crystal  symmetry  system  theory  remark  result  experimental value
TiGeO4  Cmmm  (010) surface, 12.9 Å film  GGA-PBEsol  -  surface energy γ 0.9 J/m²  -
cubic Laves phase ZrNi<sub>2</sub>  -  neutral Ni-on-Zr antisite defect (NiZr), periodic cell with 24 atoms  GGA-PBEsol  -  avg. 1NN radial relaxation around the defect (+ outward, − inward) -0.051 angstrom; max. displacement of host atoms 0.336 angstrom  -
tetragonal Ge<sub>2</sub>SiN<sub>4</sub>  I-42d, no. 122  neutral interstitial Li atom (Li<sub>i</sub>), 28-atom supercell, referenced to the pure elements  MACE-MPA-0 (machine-learned potential)  -  E<sub>form</sub> 1.0 eV  -
ReMoO6  P4mm  -  GGA-PBEsol  -  electronic density of states near the Fermi level (within about 0.4 eV) 0.167 states/eV per atom  -
trigonal WMoSeTe<sub>3</sub>  P3m1, no. 156  P at the Te position (PTe) (site 1 of 3), 1/12 substitution  HSE  -  theoretical max. energy gap near E<sub>F</sub> 0.575 eV; theoretical gap between the highest occupied and lowest unoccupied levels 0.000 eV  -
tetragonal Y<sub>2</sub>VPO<sub>8</sub>  I-4m2, no. 119  -  LDA  -  electron effective mass m* 1.63 m_e  -
orthorhombic BaBiO<sub>2</sub>Cl  Cmcm, no. 63  (100) facet, film thickness 5.8 Å  HSE  -  theoretical minimum direct energy gap 3.722 eV  bulk BaBiO2Cl (Cmcm): band gap = 3.71 eV (powder, UV-vis diffuse reflectance)
BaLaAlO4  I4mm  neutral O vacancy (site 1 of 3), 35-atom cell, from the pure elements  MACE-MPA-0+D3(BJ) (machine-learned potential)  -  E<sub>form</sub> 6.0 eV  -
trigonal InGa<sub>3</sub>S<sub>4</sub>  P3m1, no. 156  Cd at the In position (CdIn), 1/4 substitution  SevenNet-l3i5 (machine-learned potential)  doubtful: it includes the strain energy of another functional's geometry  substitutional energy 1.0 eV  -
monoclinic GaAl<sub>4</sub>  C2/m, no. 12  (001) facet, film thickness 12.1 Å  GGA-PBEsol  -  ⟨d<sub>NN</sub>⟩ 2.743 angstrom; slab thickness between the outermost nuclei 10.68 angstrom; minimum interatomic distance 2.708 angstrom  -
zinc-blende SnGe  -  (110) facet, H-passivated thin film, t = 6.5 Å  r²SCAN  -  electron affinity (EA) 3.5 eV  -
TaAs  P-6m2  (11-20) surface, 8.4 Å film  GGA-PBE  doubtful  electronic density of states near the Fermi level (within about 0.2 eV) 0.349 states/eV per atom  -
MgLiP  P-62m  (10-10) surface, 17.0 Å film  GGA-PBEsol  doubtful: it includes the strain energy of another functional's geometry  surface energy γ 1.1 J/m²  -
ReO3  P6322  Nb substituting for Re, under +1.5% of biaxial strain in the (0001) plane, 16.7% Nb  r²SCAN  -  electronic density of states near the Fermi level (within about 0.4 eV) 0.248 states/eV per atom  -
tetragonal InGa<sub>2</sub>P<sub>3</sub>  I-4m2, no. 119  Pb at the In position (PbIn), 1/5 substitution  HSE  -  theoretical max. energy gap near E<sub>F</sub> 1.086 eV; theoretical gap between the highest occupied and lowest unoccupied levels 0.350 eV; total spin magnetic moment of the cell 1 μB; maximum site-projected spin moment 0.101 μB  -
trigonal CdHgSSe  P3m1, no. 156  (11-20) facet, film thickness 4.2 Å  HSE  -  theoretical electronic band gap 2.8 eV  -
magnesium metasilicate  -  thin film exposing the (001) face, thickness ≈ 7 Å  HSE06@PBE  -  theoretical minimum direct energy gap 5.040 eV  -
orthorhombic Al<sub>3</sub>As<sub>2</sub>Sb  Imm2, no. 44  (100) facet, film thickness 10.3 Å  GGA-PBE  -  ionization potential 5.1 eV  -
NiCu2  Fm-3m  Al substituting for Ni, 1 in 8  GGA-PBE  doubtful: it includes the strain energy of another functional's geometry  substitutional energy -0.9 eV  -
orthorhombic TiVNb<sub>2</sub>O<sub>8</sub>  Immm, no. 71  -  GGA-PBEsol  -  net spin moment 0.2 μB per atom  -
monoclinic InGa<sub>2</sub>As<sub>3</sub>  Cm, no. 8  neutral As monovacancy (VAs) (next to 2 Ga and 2 In), periodic cell with 30 atoms  LDA  -  avg. 1NN radial relaxation around the defect (+ outward, − inward) -0.291 angstrom; max. displacement of host atoms 0.581 angstrom  -
CaPbF4  R-3m  under -1% of biaxial strain in the (0001) plane ({111} on the underlying cubic axes)  HSE06@PBE  -  theoretical max. energy gap near E<sub>F</sub> 5.811 eV; theoretical gap between the highest occupied and lowest unoccupied levels 5.811 eV  -
2H-PbI2  P-3m1  under -0.75% of biaxial strain in the (0001) plane  PBEsol+D3(BJ)  -  theoretical max. energy gap near E<sub>F</sub> 2.224 eV; theoretical gap between the highest occupied and lowest unoccupied levels 2.224 eV  unstrained PbI2 (P-3m1): band gap = 2.5 eV (earlier measurements by other methods)
HfTaNbC3  I4mm  -  vdW-DF  -  electronic density of states near the Fermi level (within about 0.4 eV) 0.320 states/eV per atom  -
monoclinic TiNb<sub>5</sub>C<sub>3</sub>N<sub>3</sub>  Cm, no. 8  -  GGA-PBE  -  electronic density of states near the Fermi level (within about 0.4 eV) 0.395 states/eV per atom; Voigt–Reuss–Hill shear modulus 171.5 GPa; VRH-averaged elastic modulus E 428.5 GPa; isotropic Poisson ratio (VRH) 0.249  -
1T-SnSe2  P-3m1  sheet, 1 layer  PBEsol+D3(BJ)  -  theoretical minimum direct energy gap 1.154 eV  bulk SnSe2 (CdI2 type, P-3m1): smallest direct gap = 1.62 eV (single crystal, 300 K, forbidden direct transitions, optical absorption edge)
ZnSnAsSb  R3m  (11-20) surface, 10.6 Å film  PW91  -  ionization potential 4.8 eV  -
tetragonal Ce<sub>2</sub>BiO<sub>2</sub>  I4/mmm, no. 139  -  GGA-PBEsol  -  E<sub>form</sub> -2.6 eV atom⁻¹  -
zinc-blende InSb  F-43m  (110) surface, 11.4 Å film  LDA  -  ionization potential 4.7 eV  ionisation energy = 4.77 eV (single crystal, (110) face, photoelectric threshold)
trigonal WMoSSe<sub>3</sub>  P3m1, no. 156  neutral Se monovacancy (VSe) (site 1 of 3), 24-atom supercell, referenced to the pure elements  PBE+D3(BJ)  -  E<sub>form</sub> 3.1 eV  -
SnSiO4  Cmmm  (010) surface, 6.4 Å film  GGA-PBE  -  ionization potential 7.5 eV  -
orthorhombic FeNiB<sub>2</sub>  Pmn2<sub>1</sub>, no. 31  (100) facet, film thickness 6.1 Å  GGA-PBE  doubtful  WF 5.2 eV  -